[PET-OMat-S (machine-learned potential)] tetragonal Mn2CdGe (space group I4mm, tetragonal): ΔEf = 0.09 eV/atom
[PET-OMat-S (machine-learned potential)] HfCoZnIn (space group Imm2): highest Γ-point phonon frequency of the simulation cell = 199.1 1/cm
[DFT (LDA)] orthorhombic Sc2Zn2Sn (space group Cmmm, orthorhombic): calculated electronic band gap = 0.00 eV
[DFT (r2SCAN)] trigonal B4NP3 (space group P3m1, trigonal): ρ = 3.029 g cm⁻³, mean NN distance = 1.820 Å, lattice parameter a = 3.062 Å, lattice parameter c = 10.14 Å, average first-shell bond length around the B site = 1.878 Å
[PBEsol+SOC] ZrAu (space group P4/mmm): mean density of states in a window of roughly ±0.2 eV centred on EF = 1.059 states/eV per atom, average Fermi velocity = 5.180 10⁵ m/s
[r2SCAN+SOC] Co2PdSn4 (space group R-3m), +2.25% biaxial strain in the (0001) plane, other dimensions held: mean density of states in a window of roughly ±0.2 eV centred on EF = 0.637 states/eV per atom, strain energy = 14.71 meV per atom, ⟨σ∥⟩ (tension positive) = 5.279 GPa
[SCAN] tetragonal MnZn2CoSe4 (space group P-42m, tetragonal), +1.5% [001] uniaxial strain, lateral dimensions fixed: maximum local spin moment = 4.272 μ_B
[TASK] tetragonal Zn3SnSe4 (space group I-42m, tetragonal): orientationally averaged effective hole mass (harmonic average) = 0.699 m0
[rev-vdW-DF2] orthorhombic IrSbSe (space group Pmn21, orthorhombic) (remark: doubtful: the gap is so narrow that the bands may be crossed or inverted): calculated electronic band gap = 0.09 eV
[PET-OMAD-S (machine-learned potential)] HfIrRh2 (space group P4/mmm): bulk modulus = 244 GPa
[AM05] orthorhombic ordered Zn0.5Cd0.5Se (space group Cmmm, orthorhombic): calculated electronic band gap = 0.94 eV; vs experimental value: Zn0.5Cd0.5Se (alloy, F-43m): band gap = 2.1 eV (experimental value quoted from Adachi's 2009 compilation)
[DFT (LDA)] triclinic Cd2SiSeS3 (space group P1, triclinic) (remark: doubtful: it includes the strain energy of another functional's geometry): ΔEf = -0.64 eV/atom
[DFT-PBEsol] Ca2PtInN (space group P4/mmm) (remark: without LO-TO splitting): highest-frequency Γ mode without LO–TO splitting = 724 1/cm
[DFT-PBEsol] PdCuAsS (space group P4/nmm): C44 = 6.69 GPa, Poisson's ratio from the Hill-averaged bulk and shear moduli = 0.432, longitudinal wave velocity of the polycrystalline aggregate = 4.073 km s⁻¹, polycrystalline shear wave velocity = 1.413 km s⁻¹, Debye temperature from elastic constants = 175.7 K
[hybrid DFT (HSE06)] tetragonal PdIn2 (space group I4/mcm, tetragonal), +0.8% (100) biaxial strain (remark: without LO-TO splitting): highest-frequency Γ mode without LO–TO splitting = 188 1/cm
[DFT-PBEsol] orthorhombic TaW3Mo4 (space group Pmmm, orthorhombic), with the lattice vectors of TaNb3Mo4: mean density of states in a window of roughly ±0.2 eV centred on EF = 0.536 states/eV per atom
[DSH] columbite-type SnO2: calculated electronic band gap = 4.33 eV; vs experimental value: SnO2 (Pbcn): band gap = 3.74 eV (film, optical transmission)
[OFR2] orthorhombic HgZn2SeTe2 (space group Imm2, orthorhombic) (remark: doubtful: it includes the strain energy of another functional's geometry): ΔEf = -0.43 eV/atom
[DFT-PBEsol] MgCd4ZnO6 (space group Pm) (remark: doubtful): static dielectric constant κ = 9.4
[SCAN] cubic ZrTaRu2 (space group Fm-3m, cubic): mean density of states in a window of roughly ±0.2 eV centred on EF = 0.859 states/eV per atom, average Fermi velocity = 3.861 10⁵ m/s
[PET-MAD-S 1.6 (machine-learned potential)] NaRhTe2 (space group R-3m): ΔEf = -0.67 eV/atom
[DFT (LDA)] rhombohedral Al4C3, under uniaxial strain of -1% in the [1-100] direction: calculated electronic band gap = 1.17 eV; vs experimental value: unstrained Al4C3 (R-3m): band gap = 3.0 eV (approximate value)
[DFT (r2SCAN)] orthorhombic In5As3SO2 (space group Pmm2, orthorhombic), under uniaxial strain of -1.6% in the [100] direction: V/N = 26.1 Å3/atom
[hybrid DFT (HSE06)] NiAs-type AlAs (space group P63/mmc, hexagonal), -1.2% (0001) biaxial strain: mean density of states in a window of roughly ±0.2 eV centred on EF = 0.159 states/eV per atom, average Fermi velocity = 6.885 10⁵ m/s, strain energy = 2.756 meV per atom, ⟨σ∥⟩ (tension positive) = -2.130 GPa